compound	space group	case	measured	method	density of states within about 0.4 eV of the Fermi energy [states/eV per atom]	spin polarization ratio near the Fermi energy [%]	maximum atom-resolved spin moment [Bohr magnetons]
ZrFe<sub>6</sub>Ge<sub>6</sub>	P6/mmm	+2.4% biaxial strain in the (11-20) plane	unstrained ZrFe6Ge6 (P6/mmm): ordered moment 1.96 μB (for Fe, 2 K, powder neutron diffraction)	DFT-LDA	0.933	-24.71	1.965